First-principles data

A15 triniobium tin by r2SCAN → volume 18.6 Å3/atom [measured: volume = 18.33 Å³/atom (diffraction)]
gadolinium oxyselenide (Gd₂O₂Se) [P3̄m1] by r2SCAN → volume 18.0 Å3/atom [measured: volume = 17.81 Å³/atom (diffraction)]
Mo₂BaRb₂O₈ [R3̄m] by r2SCAN → volume 18.2 Å3/atom
inverse spinel copper(II) gallate [Imma] by r2SCAN → volume 10.2 Å3/atom
SrGeTeO₆ [P3̄1c] by r2SCAN → volume 13.5 Å3/atom [measured: SrGeTeO6 (P312): volume = 13.34 Å³/atom (diffraction)]
pyroxene-type iron metagermanate by r2SCAN+U → volume 11.5 Å3/atom [measured: volume = 11.36 Å³/atom (diffraction)]
AgBO2 [I-42d] by r2SCAN → volume 9.2 Å3/atom
Sr₃LiSbO₆ [R3̄c] by r2SCAN → volume 14.1 Å3/atom
MgBi₂F₁₂ [P1̄] by r2SCAN+rVV10 → volume 13.2 Å3/atom
Au₂TeS [Cm] by r2SCAN+rVV10 → volume 24.1 Å3/atom
Sc₂P₃N₇ [P4̄2₁m] by r2SCAN → volume 10.4 Å3/atom
IrScO₄ [P2₁/c] by r2SCAN → volume 11.2 Å3/atom
ScAgCaF₆ [P4₂nm] by r2SCAN → volume 15.4 Å3/atom
lithium nitride (Li₃N) [P6/mmm] by r2SCAN → volume 10.9 Å3/atom [measured: volume = 11.36 Å³/atom (diffraction)]
NaCrSi2O6 [C2/c] by r2SCAN+U → volume 10.5 Å3/atom [measured: volume = 10.50 Å³/atom (297 K, diffraction)]
Sr₄OBr₆ [P6₃mc] by r2SCAN+rVV10 → volume 28.6 Å3/atom
beta-BaHfP₂O₈ by r2SCAN → volume 15.0 Å3/atom
Eu2MnSi2O7 [P-421m] by r2SCAN+U → volume 14.2 Å3/atom [measured: volume = 14.25 Å³/atom (293 K, diffraction)]
ZnMgSe₂ [R3m] by r2SCAN+rVV10 → volume 24.2 Å3/atom
Pb5I2F8 [R3m] by r2SCAN+rVV10 → volume 19.9 Å3/atom
CoO2H [R-3m] by r2SCAN+U → volume 7.6 Å3/atom [measured: CoO2H (P63/mmc): volume = 7.77 Å³/atom (diffraction)]
In₂SrBa₂O₆ [I4/mmm] by r2SCAN → volume 16.6 Å3/atom
TiPb₄O₆ [Cc] by r2SCAN → volume 19.0 Å3/atom
Sr₂SiTe₂S₂ [P2₁/m] by r2SCAN+rVV10 → volume 28.3 Å3/atom